## AgInOSe (space group P3m1)
PBE+D3(BJ) results
remark: doubtful
mean carrier speed at the Fermi energy: 2.782 10⁵ m/s

## MnTe (space group P63/mmc), +3% biaxial strain in the (11-20) plane
DFT-PBEsol results
mean carrier speed at the Fermi energy: 3.340 10⁵ m/s
maximum spin magnetic moment on a single atom: 3.709 Bohr magnetons
E$_{strain}$: 7.469 meV atom⁻¹
mean in-plane stress σ$_{∥}$ (positive = tensile): 2.239 GPa
experiment: MnTe (P63/mmc): ordered moment 4.62 μB (for Mn, at 2 K, by neutron diffraction, on a single crystal)

## CsCl-type HfOs
DFT-PBE results
remark: doubtful
mean carrier speed at the Fermi energy: 6.464 10⁵ m/s

## ZrN (space group P63/mmc), +1% uniaxial strain along [0001], other dimensions held
DFT-r2SCAN results
remark: doubtful
mean carrier speed at the Fermi energy: 4.614 10⁵ m/s